According to r²SCAN+rVV10, triclinic Bi4Pb7Se2Te11 (P-1) has an enthalpy of formation of -0.39 eV per atom.

According to r²SCAN+D4, triclinic C12H13BNF (P1) has a V/N of 9.5 Å3/atom.

At the HSE06 level, tetragonal Ru2SnTi (I4/mmm) shows a computed band gap of 0.99 eV.

At the r2SCAN level, orthorhombic OsRuW (Cmcm) shows a reflectivity at 58.4 nm (TDDFT) of 40.7 %, a reflectivity at 30.4 nm (TDDFT) of 0.70 %, an attenuation length at a wavelength of 58.4 nm from time-dependent DFT of 4.0 nm and an attenuation length at a wavelength of 30.4 nm from time-dependent DFT of 16.8 nm.

At the HSE06+D3 level, tetragonal O4SeTe (P4_2/m) shows a magnetic moment of 0.00 μ_B/atom.

At the r2SCAN level, AgAsSe (Pnma) shows a V/N of 25.6 Å3/atom.

According to a learned potential, harmonic, on a structure that the potential relaxed and DFT didn't, cubic BaIrLaLiO6 (F-43m) has a lowest zone-center optical phonon frequency (MLIP, imaginary shown as negative) of -164 cm^-1, a ML-potential frequency of the top Gamma-point phonon excluding the LO shift of 760 cm^-1, a MLIP-predicted frequency of the softest cell-doubling mode (negative for an unstable mode) of -116 cm^-1, an imaginary soft-mode frequency from an ML potential (most negative value, 0 if none) of -164 cm^-1 and a MLIP maximum phonon frequency of 760 cm^-1.

At the r²SCAN+U, an upper bound level, orthorhombic LaFeO3 (Pnma) shows an E_nonpolar − E_polar of 0.0 meV atom⁻¹ and an energy barrier for polarization reversal of 0.0 meV atom⁻¹.

At the r2SCAN level, orthorhombic AsRh4Si3 (Cmc2_1) shows a √⟨v_F²⟩ of 5.43 10⁵ m/s, a plasma energy along the a direction of 4.90 eV, a Drude plasma frequency for E ∥ b of 1.68 eV and a c-axis plasma energy ħω_p of 1.61 eV.

According to r2SCAN, the (11-23) surface of OsBe (P-6m2) (remark: perhaps lowered by a distortion) has a surface energy σ of 2.55 J m⁻².

At the HSE06 level, orthorhombic Mg2S4Ti (Cmmm) shows an electron complexity factor (HSE06) of 2, an effective mass m* of electrons along the axis of smallest mass from the HSE06 hybrid functional of 0.25 mₑ, a HSE06 conduction-band effective mass in the heavy-mass direction of 3.99 mₑ, a minimum vertical separation between the two lowest conduction bands near the CBM (HSE06) of 0.96 eV, an assured electron Fermi-surface complexity factor Nv*K* at the HSE06 level of 2 and an assured DOS mass md* for electrons from HSE06 of 0.96 mₑ.

At the r2SCAN level, the rhombohedral CO3Sc4 (01-15) surface (R-3m) shows a surface energy σ of 1.33 J m⁻².

At the r2SCAN level, BeSiP2 (I-42d) shows a crystal density of 2.46 g cm⁻³, an energy relative to competing phases of -153 meV atom⁻¹ and an atomization energy per atom of 4.27 eV per atom.

At the r2SCAN level, orthorhombic Ge3O8Sb (Immm) shows a crystal density of 6.19 g cm⁻³, an energy relative to competing phases of 154 meV atom⁻¹, an atomization energy per atom of 4.62 eV per atom and a D(EF) of 0.13 per eV per atom.

At the BEEF-vdW against the same mixture relaxed again level, monoclinic In3Li3Ni4PbTiZr3 (Cm) (compare: mixture) shows a reaction energy for formation from competing phases with the BEEF-vdW functional of 69 meV atom⁻¹.

At the r²SCAN+U level, monoclinic O6SnTiTl4 (P2_1/m) shows a V/N of 20.4 Å3/atom.

At the r²SCAN+rVV10 level, rhombohedral MoNS (R-3m) (orbitals: Mo N S) shows a relative S-p weight at the valence band edge of the isolated layer of 19 %, a Mo s-projected share of the lowest unoccupied states of the isolated monolayer of 3 %, a Mo d character at the conduction band minimum of the free-standing monolayer of 82 %, a N s-projected share of the lowest unoccupied states of the isolated monolayer of 0.00 %, a N p contribution to the monolayer conduction band minimum of 3 % and a S s-projected share of the lowest unoccupied states of the isolated monolayer of 0.00 %.

According to r2SCAN, hexagonal iron diboride (FeB2) (P6/mmm) has a V/N of 7.5 Å3/atom. Experiment gives it a volume of 8.12 Å³/atom (diffraction).

At the r²SCAN+U level, monoclinic Cu3K5O4 (P2_1) shows a crystal density of 2.95 g cm⁻³.

At the r2SCAN level, CuMnTe2 (I-42d) shows a V/N of 27.8 Å3/atom.

According to r2SCAN, the tetragonal Ga2MgN4Si (101) surface (I-42m) has a surface energy σ of 2.61 J m⁻².

According to r2SCAN, triclinic HgK (P-1) has a crystal density of 5.32 g cm⁻³, an energy relative to competing phases of -19 meV atom⁻¹, an atomization energy per atom of 0.92 eV per atom and a D(EF) of 0.37 per eV per atom. In the lab, it shows a density of 5.47 g/cm³ (HgK type, triclinic).

According to r2SCAN, Mo3Si4 (I4/mmm) has a V/N of 13.7 Å3/atom.

According to r2SCAN, orthorhombic trifluorosulfonium tetrafluoroborate ((SF3)(BF4)) (Pnma) has a modulus of elasticity in shear of 5 GPa and a Young's modulus of elasticity of 13 GPa.

According to r²SCAN+rVV10, monoclinic AgBr6CuHgZn (P2) has a V/N of 28.6 Å3/atom.

According to r2SCAN, orthorhombic Ca2GeSe4 (Pnma) has a K0 of 37 GPa.

At the r2SCAN level, orthorhombic GaNi2Sc7 (Cmc2_1) shows an electron velocity at the Fermi level of 1.14 10⁵ m/s.

According to r²SCAN, for the best-conducting or the mean polarisation, trigonal BaLaTe3Th (P3m1) (wavelength: 633, thickness: 10) (remark: above a zero of ε1 at 1.66 eV that is too damped to count) has an energy of the lowest-lying plasmon mode for the most conducting or the mean polarization of 11.16 eV.

At the HSE06 level, monoclinic Mg4S6Si (Cc) shows a computed minimum direct energy gap of 3.81 eV.

At the PBEsol, from the optical spectrum level, Ca8Pd (Fm-3m) (wavelength: 633, thickness: 10) shows an ωp,intra of 2.88 eV.

According to r²SCAN+rVV10, monoclinic Al10As7Ga5Sb8 (C2) has a modulus of elasticity in shear of 38 GPa and a Young's modulus of elasticity of 96 GPa.

According to r2SCAN, orthorhombic MoO6Sb2 (Aea2) has a V/N of 14.4 Å3/atom. In the lab, MoO6Sb2 (P-1) shows a volume of 14.04 Å³/atom (diffraction).